## Heusler Co2MnSn
DFT (r2SCAN) results
bulk modulus B0: 173 GPa

## Cd4GeSe6 (Cc)
derived from AMSET without the carriers' screening of phonons (r2SCAN's bands fitted to HSE06's, with spin-orbit coupling), and from the phonons' Boltzmann equation (r2SCAN) results
maximum figure of merit zT under electron doping at 300 K based on the computed lattice thermal conductivity: 0.0601

## defect chalcopyrite manganese thiogallate
DFT (r2SCAN) results
mean free path above which phonons carry half of the heat at 300 K (Boltzmann transport, r²SCAN): 122.9 nm
fractional four-phonon contribution to the inverse lifetime of heat-carrying phonons at 300 K from Boltzmann transport theory at the r2SCAN level: 9.0 %

## tetragonal silver thiogallate
HSEsol results
mean atomic volume: 21 Å³/atom
measured: volume 21.30 Å³/atom (diffraction)